Calculated properties

Q: What does rVV10 give for Sr2N [R-3m]?
A: The atomic volume is 29.4 Å3/atom.

Task: estimate the MACE-MPA-0+D3(BJ) (machine-learned potential) result for Kr [Im-3m, No. 229].
Answer: atomic volume 46.5 Å3/atom

Q: What does DFT (r2SCAN) give for Mn2FePb3 [Cmmm, No. 65] (remark: doubtful)?
A: The atomic volume is 22.3 Å3/atom.

Q: What does rev-vdW-DF2 give for Hf4SnS9Se [P3m1, No. 156] (at 8 GPa)?
A: The atomic volume is 19.5 Å3/atom.

Task: estimate the DFT-PBEsol result for Pb2Sn2HgS5 [Cm, No. 8] (Cm order with 14% unlike pairs).
Answer: atomic volume 24.5 Å3/atom

Q: What does DFT (r2SCAN) give for CaMg6La [P-6m2]?
A: The atomic volume is 27.4 Å3/atom.

Q: What does DFT (r2SCAN) give for Tl2RhF6 [Fm-3m, No. 225]?
A: The atomic volume is 16.9 Å3/atom.

Task: estimate the MACE-MPA-0 (machine-learned potential) result for MgCN2 [R-3m, No. 166].
Answer: atomic volume 11.5 Å3/atom

Task: estimate the r2SCAN-L result for La2PdAs2 [P63/mmc] (at 1.5 GPa).
Answer: atomic volume 24.9 Å3/atom

Q: What does hybrid DFT (HSE06) give for BaCa5O6 [C2/m] (+1.5% biaxial strain in the (001) plane)?
A: The atomic volume is 15.4 Å3/atom.

Q: What does rev-vdW-DF2 give for WHf2S4Se2 [P3m1, No. 156]?
A: The atomic volume is 22.0 Å3/atom.

Q: What does MACE-MPA-0 (machine-learned potential) give for P2Ir2O7 [Fd-3m, No. 227]?
A: The atomic volume is 10.8 Å3/atom.

Q: What does MACE-MPA-0 (machine-learned potential) give for HfTaRu2O8 [C2/m, No. 12]?
A: The atomic volume is 11.8 Å3/atom.

Task: estimate the hybrid DFT (HSE06) result for Cs2PbCl2At2 [I4/mmm, No. 139].
Answer: atomic volume 46.4 Å3/atom

Q: What does hybrid DFT (HSE06) give for Ba2Al2O5 [P4/mmm, No. 123]?
A: The atomic volume is 13.2 Å3/atom.

Q: What does HSE06+D3 give for Ne [Fm-3m, No. 225] (remark: doubtful: two programs disagree under rVV10)?
A: The atomic volume is 18.6 Å3/atom.

Task: estimate the rev-vdW-DF2 result for KOsOBr4 [C2/m, No. 12].
Answer: atomic volume 25.2 Å3/atom

Task: estimate the DFT-PBEsol result for NaCaAs [F-43m, No. 216].
Answer: atomic volume 27.1 Å3/atom

Q: What does DFT (r2SCAN) give for Co3AuSn6 [R-3m, No. 166]?
A: The atomic volume is 19.3 Å3/atom.

As measured, C6H4S4 (P-1) at ambient pressure has a volume of 14.46 Å³/atom (100 K, diffraction).
Q: What does r2SCAN+D3(BJ) give for C6H4S4 [P-1] (at 1.5 GPa)?
A: The atomic volume is 12.9 Å3/atom.

Task: estimate the MACE-MPA-0 (machine-learned potential) result for AuCrTe2 [Cm, No. 8] (remark: not the ground state).
Answer: atomic volume 26.5 Å3/atom

Q: What does DFT (r2SCAN) give for HfIrNiSi2 [Cccm, No. 66]?
A: The atomic volume is 14.4 Å3/atom.

Task: estimate the DFT-PBEsol result for BaGa2HfO6 [R-3, No. 148].
Answer: atomic volume 14.9 Å3/atom

Task: estimate the TM result for CuVF6 [R-3, No. 148].
Answer: atomic volume 11.4 Å3/atom

Q: What does DFT-PBEsol give for TaAg8 [I4/mmm, No. 139] (-0.8% biaxial strain in the (001) plane)?
A: The atomic volume is 16.7 Å3/atom.

As measured, BaGa2B2O7 (Cmcm) has a volume of 12.36 Å³/atom (diffraction).
Q: What does hybrid DFT (HSE06) give for BaGa2B2O7 [Cmcm]?
A: The atomic volume is 12.5 Å3/atom.

Q: What does MACE-MPA-0 (machine-learned potential) give for VFe8 [I4/mmm, No. 139] (-1.5% biaxial strain in the (001) plane)?
A: The atomic volume is 11.8 Å3/atom.

Q: What does PET-OMat-S (machine-learned potential) give for Ni8Zn [I4/mmm, No. 139] (-2% uniaxial strain along [110])?
A: The atomic volume is 11.0 Å3/atom.

Task: estimate the SOGGA result for Ti3HfC3 [Cmcm, No. 63].
Answer: atomic volume 11.8 Å3/atom

When C14H8ClNO2 (P212121) at ambient pressure is measured, the volume is 10.99 Å³/atom (294 K, diffraction).
Q: What does MACE-MPA-0+D3(BJ) (machine-learned potential) give for C14H8ClNO2 [P212121, No. 19] (at 1.5 GPa) (remark: doubtful: it relaxed to a cell whose proportions differ from the given one's by over 8%)?
A: The atomic volume is 10.2 Å3/atom.

Task: estimate the DFT (r2SCAN) result for MgCd4S2Se3 [R3m, No. 160].
Answer: atomic volume 26.9 Å3/atom

Q: What does DFT (r2SCAN) give for Cr2Au3Cu [P4/mmm] (remark: not the ground state)?
A: The atomic volume is 16.0 Å3/atom.